HSE06+D3 run on MgCr2O4 (Cmcm) finished: a-axis lattice constant = 2.822 Å, lattice constant b = 9.406 Å, unit-cell parameter c = 9.578 Å [experiment: a = 2.851, b = 9.489, c = 9.679 Å (powder, X-ray diffraction, on the paper's own axes)]
PBE0 run on La2ZrS5 (Pnma) finished: a-axis lattice constant = 11.551 Å, lattice constant b = 8.193 Å, unit-cell parameter c = 7.412 Å [experiment: a = 11.478, b = 8.201, c = 7.38 Å (100 K, diffraction, on the paper's own axes)]